Calculated properties

CHGNet 0.3.0+D3(BJ) (machine-learned potential) gives ordered Sn0.75Ge0.25O2 (space group C2/m, No. 12) (biaxially strained by +2% in the (001) plane) a volume of 11.8 Å³/atom.

MACE-MPA-0 (machine-learned potential) predicts that MoNbNiW (space group F-43m, No. 216) has a volume of 15.2 Å³/atom.

BLYP gives ordered Ba0.5Ca0.5TiO3 (space group Fm-3m, No. 225) a volume of 12.8 Å³/atom.

PBE+D3(BJ) predicts that MoSSeTe2V (space group P3m1, No. 156) (under 1.5 GPa) has a volume of 20.3 Å³/atom.

In the lab, NiSi2 (Fm-3m) at ambient pressure shows a volume of 13.17 Å³/atom (diffraction). PET-MAD-S 1.6 (machine-learned potential) gives NiSi2 (space group Fm-3m, No. 225) (under 4.5 GPa) a volume of 12.6 Å³/atom.

DFT (PBE) gives ordered Sr0.5Ca0.5F2 (space group P4/mmm, No. 123) a volume of 15.4 Å³/atom.

PBE+D3(BJ) predicts that AlLiP4Sn2 (space group I-4, No. 82) has a volume of 22.6 Å³/atom.

DFT (PBE) gives FeH2Zr (space group Cmcm, No. 63) a volume of 9.1 Å³/atom.

DFT (PBE) predicts that BaCdF4 (space group P4/mmm, No. 123) has a volume of 16.8 Å³/atom.

PET-OMAD-S (machine-learned potential) predicts that PbSSeZn (space group P3m1, No. 156) has a volume of 27.6 Å³/atom.

DFT (LDA) gives ordered Sn0.625Si0.375 (space group P1, No. 1) a volume of 24.9 Å³/atom.

PET-OMat-S (machine-learned potential) gives ordered Sc0.4In0.2Al0.4N (space group Imm2, No. 44) (Imm2 site ordering, fraction of unlike pairs = 37%) a volume of 10.6 Å³/atom.

optB88-vdW gives RuCo2NiSi8 (space group Cm) (at 8 GPa) a volume of 13.0 Å³/atom.

DFT (PBEsol) gives CdPbSSe (space group R3m) (-0.8% biaxial strain in the (0001) plane) a volume of 23.6 Å³/atom.

In the lab, GeMgO3 (C2/c) shows a volume of 10.88 Å³/atom (293 K, diffraction). PET-OMat-S+D3(BJ) (machine-learned potential) predicts that GeMgO3 (space group P4mm, No. 99) has a volume of 11.5 Å³/atom.

PBE+D3(BJ) gives Nb2SSe3 (space group P3m1) a volume of 20.6 Å³/atom.

MACE-MPA-0 (machine-learned potential) predicts that Au4MnO4 (space group I-42m) (+1.5% uniaxial strain along [001]) has a volume of 15.6 Å³/atom.

GFN1-xTB (tight binding) gives ordered Ge0.75Si0.25 (space group P3m1, No. 156) a volume of 23.7 Å³/atom.

SevenNet-0 (machine-learned potential) gives Al2LaO6Y (space group R32, No. 155) a volume of 10.8 Å³/atom.

SevenNet-l3i5 (machine-learned potential) predicts that HfO6PbSr2 (space group I4/m, No. 87) has a volume of 14.6 Å³/atom.

DFT (PBE) gives ordered In0.25Ga0.5Al0.25Sb (space group Cm, No. 8) (under 3 GPa) a volume of 29.6 Å³/atom.

DFT (PBE) predicts that Br3I3K2S (space group R3m, No. 160) has a volume of 37.6 Å³/atom.

PET-OMat-S (machine-learned potential) predicts that FeNi4PdPt2 (space group Pmmm, No. 47) has a volume of 12.8 Å³/atom.

DFT (PBEsol) predicts that AlFe2O9Sc3 (space group Cmmm, No. 65) has a volume of 9.6 Å³/atom.